DFT results

Task: estimate the HSEsol result for Li4GeSiS6 in Cm.
Answer: theoretical electronic band gap 3.32 eV

Task: estimate the LDA result for a (111)-cut slab of NiAg$_3$ (about 9 Å thick) (remark: doubtful).
Answer: electronic density of states near the Fermi level (within about 0.2 eV) 0.530 states/eV per atom

Q: What does PBEsol0 give for SbSeI in No. 62 (remark: doubtful: the step to a band edge, which was taken from another method's bands, may not hold here)?
A: The theoretical electronic band gap is 2.27 eV.
When it is measured, the band gap is 1.66 eV (indirect).

Q: What does r²SCAN give for Re substituting for Cr (Re$_{Cr}$) in C40 CrSi$_2$ (1 in 9)?
A: The total spin magnetic moment of the cell is 1.002 μ_B and the max. atomic spin moment m$_s$ is 0.563 μ_B.

Q: What does PBE+D3 give for a sheet of Ga2SeS in P3m1 (3 layers) (remark: doubtful)?
A: The E$_{vac}$ − E$_{VBM}$ is 5.88 eV.

Task: estimate the GGA-PBE result for ilmenite-type LiNbO$_3$ in No. 148.
Answer: unit cell dimension a 5.245 Å, cell length c 14.45 Å, mass per unit volume 4.278 g/cm^3, mean nearest-neighbour distance 1.948 Å and average bond length from Nb to its 3 closest atoms 1.893 Å
In experiments on it, a = 5.212, c = 14.356 Å (powder, Powder X-ray Rietveld refinement). In experiments on LiNbO3 (R3c), the density is 4.6 g/cm³.

Task: estimate the LDA result for hcp Rh.
Answer: electronic density of states near the Fermi level (within about 0.2 eV) 1.723 states/eV per atom

Q: What does PET-MAD-S 1.6 (machine-learned potential) give for a (110)-oriented surface of Heusler LiAg$_2$Sn in No. 225 (6.9 Å film)?
A: The surface energy per unit area is 0.70 J m-2.

Task: estimate the MACE-MPA-0 (machine-learned potential) result for ZrHf$_2$GeO$_8$ in No. 25.
Answer: formation energy per atom -3.07 eV atom⁻¹

Q: What does r²SCAN give for Hf$_8$S$_{11}$ClSe$_4$ in No. 156 (remark: doubtful: the moment doesn't fit the electron count, so bands are partly filled on this k-mesh)?
A: The max. atomic spin moment m$_s$ is 0.067 μ_B.

Task: estimate the PBE+D3 result for CuAgZn$_4$In$_2$Se$_8$ in No. 38.
Answer: formation energy per atom -0.59 eV atom⁻¹

Q: What does rev-vdW-DF2 give for a (100)-oriented surface of Hf$_5$ZrN$_6$ in No. 12 (20.3 Å film)?
A: The electronic density of states near the Fermi level (within about 0.2 eV) is 0.311 states/eV per atom.

Task: estimate the LDA result for SnSb$_2$Se$_2$Te$_2$ in No. 160.
Answer: bulk modulus B$_0$ 44 GPa

Task: estimate the r²SCAN+D4 result for a 2D sheet of Bi$_2$InSbTe$_6$ in No. 8 (2 layers) (remark: doubtful).
Answer: E$_{vac}$ − E$_{CBM}$ 4.68 eV

Q: What does GGA-PBEsol give for the (010) surface of TiAl2 in Cmmm (18.1 Å film)?
A: The work function Φ is 4.33 eV.

Q: What does GGA-PBE give for a (100)-oriented surface of TaVN$_2$ in No. 44 (8.5 Å film)?
A: The work function Φ is 3.86 eV.

Task: estimate the LDA result for a 2D sheet of rhombohedral Bi$_2$Se$_3$ (2 layers).
Answer: E$_{vac}$ − E$_{VBM}$ 5.90 eV

Q: What does r²SCAN+D3(BJ) give for a sheet of MoW2S6 in Cm (1 layer)?
A: The E$_{vac}$ − E$_{VBM}$ is 5.98 eV.

Task: estimate the PBE+D3(BJ) result for a (001)-oriented surface of trirutile ZnSb$_2$O$_6$ (9.3 Å film) (remark: doubtful: it includes the strain energy of another functional's geometry).
Answer: surface energy per unit area 1.98 J m-2

Q: What does GGA-PBEsol give for a (001)-oriented surface of CrB-type CaSi (9.7 Å film)?
A: The surface energy per unit area is 0.90 J m-2.

Task: estimate the r²SCAN result for a (110)-oriented surface of ZnSe (12.0 Å film).
Answer: surface energy per unit area 0.42 J m-2
Experiment gives it a surface energy of 0.6 J/m² ((110) face, fracture energy, fracture experiments).

Q: What does GGA-PBEsol give for a neutral Ga vacancy (V$_{Ga}$) (site 4 of 5) in Ga$_5$AlP$_6$ in No. 6 (24-atom cell) (remark: doubtful)?
A: The total spin magnetic moment of the cell is 0.102 μ_B and the max. atomic spin moment m$_s$ is 0.024 μ_B.

Q: What does GGA-PBEsol give for Sb substituting for Ga in In3GaAlP5 in R3m (1 in 4)?
A: The substitutional energy is 1.97 eV.

Q: What does GGA-PBEsol give for Sn substituting for Zr in Zr2TaC2N in I4/mmm (1 in 10)?
A: The electronic density of states near the Fermi level (within about 0.4 eV) is 0.285 states/eV per atom.

Task: estimate the GGA-PBE result for a neutral N vacancy (V$_{N}$) (next to 3 Al and 3 Sc) in ordered Sc$_{0.25}$In$_{0.25}$Al$_{0.5}$N in No. 160 (32-atom cell, from the pure elements).
Answer: E$_{form}$ 3.97 eV

Q: What does GGA-PBE give for a (001)-oriented surface of Si (5.5 Å film, hydrogen-capped)?
A: The E$_{vac}$ − E$_{CBM}$ is 3.38 eV.

Task: estimate the SevenNet-l3i5 (machine-learned potential) result for a (100)-oriented surface of LaSi$_2$NbO$_8$ in No. 119 (3.5 Å film).
Answer: surface energy per unit area 0.66 J m-2

Q: What does GGA-PBE give for Ag substituting for Zn (Ag$_{Zn}$) (site 2 of 3) in MgCd$_2$Zn$_3$O$_6$ in No. 156 (1 in 9)?
A: The unit cell dimension a is 3.413 Å, the cell length c is 16.71 Å, the doped-site bond distance d$_{avg}$, averaged over the 4 nearest neighbours is 2.267 Å and the atomic volume change ΔΩ/Ω$_0$ is 1.644 %.

Task: estimate the PBE+D3(BJ) result for a 2D sheet of PbSiCS in No. 160 (2 layers).
Answer: cleaving energy 0.24 J m-2

Task: estimate the GGA-PBEsol result for a (010)-oriented surface of ordered Ge$_{0.5}$Si$_{0.5}$P in No. 8 (6.9 Å film).
Answer: E$_{vac}$ − E$_{CBM}$ 4.70 eV

Q: What does GGA-PBEsol give for a (11$\bar{2}$0)-oriented surface of HfMoFe$_2$Sb$_2$ in No. 160 (8.4 Å film) (remark: doubtful)?
A: The mean nearest-neighbour distance is 2.428 Å, the slab thickness d between the centres of the outermost atoms is 6.703 Å and the min. internuclear distance is 2.274 Å.

Q: What does GGA-PBEsol give for a (11$\bar{2}$0)-oriented surface of NiPt in No. 187 (5.4 Å film)?
A: The electronic density of states near the Fermi level (within about 0.2 eV) is 1.844 states/eV per atom, the spin polarization around the Fermi energy is -61.92 % and the max. atomic spin moment m$_s$ is 0.854 μ_B.